Mg4CdSnO6 (P-3m1); PET-OMat-S (machine-learned potential); lowest zone-centre optic mode frequency (negative when imaginary): -57.44 cm-1
L10 FePd (P4/mmm), at 10 GPa; PBEsol; magnetic moment: 1.61 μ_B/atom; vs experiment: Fe0.5Pd0.5 (alloy, Fm-3m) at ambient pressure: saturation moment per atom 1.586 μB